DFT (PBEsol) gives Cl substituting for F in CsReF6 (R-3) (1 in 18) an a-axis lattice constant of 8.144 Å, a lattice parameter c of 8.241 Å, an average distance from the dopant site to its nearest neighbor of 2.289 Å and a relative variation of the volume per atom of 5.350 %. r2SCAN meta-GGA predicts that Al_Zn (site 2 of 3) in Mg3CdZn4O8 (#5) (25% Al substitution) has an a-axis lattice constant of 7.745 Å, a unit cell dimension b of 8.025 Å, a lattice parameter c of 6.582 Å, an avg. dopant–NN distance (4 neighbors) of 1.792 Å and a relative variation of the volume per atom of -0.377 %. r2SCAN meta-GGA gives Ir_Ru in tetragonal perovskite SrRuO3 (#140) (1 of 8 replaced) an a-axis lattice constant of 5.520 Å, a lattice parameter c of 7.974 Å, an avg. dopant–NN distance (6 neighbors) of 2.007 Å and a relative variation of the volume per atom of 0.167 %. r2SCAN meta-GGA gives ZrRh3Ge2 (P63/mmc) an a-axis lattice constant of 4.252 Å, a lattice parameter c of 11.72 Å, a ρ of 9.869 g/cm3, an average nearest-neighbor distance ⟨d_NN⟩ of 2.580 Å and a minimum atomic pair distance r_min of 2.486 Å. r2SCAN meta-GGA predicts that Pt3Cu4 (#139) has an a-axis lattice constant of 2.749 Å, a lattice parameter c of 24.35 Å, a ρ of 15.15 g/cm3, an average nearest-neighbor distance ⟨d_NN⟩ of 2.542 Å and a minimum atomic pair distance r_min of 2.483 Å. r2SCAN meta-GGA predicts that ScIn2GaN4 (#8) has an a-axis lattice constant of 10.55 Å, a unit cell dimension b of 3.205 Å and a lattice parameter c of 5.542 Å. r2SCAN meta-GGA gives Mn substituting for V in Ti3VN4 (Cmmm) (1 in 4) (remark: doubtful: the cells may be in different spin or electronic states, so their differences needn't come from the stated change) an a-axis lattice constant of 5.968 Å, a unit cell dimension b of 8.437 Å, a lattice parameter c of 2.999 Å, an avg. dopant–NN distance (6 neighbors) of 2.159 Å and a relative variation of the volume per atom of 1.973 %. r2SCAN meta-GGA gives BaIr2RhGa4 (#166) an a-axis lattice constant of 4.237 Å and a lattice parameter c of 28.87 Å. HSE06 hybrid DFT gives Pb3SnSe2Te2 (#8) an a-axis lattice constant of 14.83 Å, a unit cell dimension b of 4.455 Å, a lattice parameter c of 7.743 Å, a ρ of 7.596 g/cm3, an average nearest-neighbor distance ⟨d_NN⟩ of 3.020 Å and a conventional unit cell angle β of 99.56 deg. r2SCAN meta-GGA gives Cu6MnO8 (#139) an a-axis lattice constant of 6.388 Å and a lattice parameter c of 9.030 Å. r2SCAN meta-GGA gives MgS2 (#166) an a-axis lattice constant of 3.934 Å, a lattice parameter c of 13.69 Å, a ρ of 2.401 g/cm3, an average nearest-neighbor distance ⟨d_NN⟩ of 2.250 Å and a minimum atomic pair distance r_min of 2.081 Å. r2SCAN meta-GGA predicts that Sn substituting for Sb (site 1 of 2) in In5AlP4Sb2 (P3m1) (1 in 6) has an a-axis lattice constant of 4.248 Å, a lattice parameter c of 21.21 Å, an avg. dopant–NN distance (4 neighbors) of 2.726 Å and a relative variation of the volume per atom of -0.450 %. DFT (PBEsol) gives CeAu4Zn2 (#139) an a-axis lattice constant of 6.904 Å and a lattice parameter c of 5.277 Å. In experiments on it, a = 6.996, c = 5.312 Å (single crystal, single-crystal X-ray diffraction). r2SCAN meta-GGA predicts that ZrCoCu2 (#139) has an a-axis lattice constant of 3.598 Å and a lattice parameter c of 8.305 Å. r2SCAN meta-GGA gives Pt3Bi4Te2 (#157) an a-axis lattice constant of 7.124 Å and a lattice parameter c of 5.539 Å. r2SCAN meta-GGA gives W3Ni2N (#213) an a-axis lattice constant of 6.625 Å. When W3Ni2N (P4132) is measured, a = 6.663 Å (powder X-ray diffraction).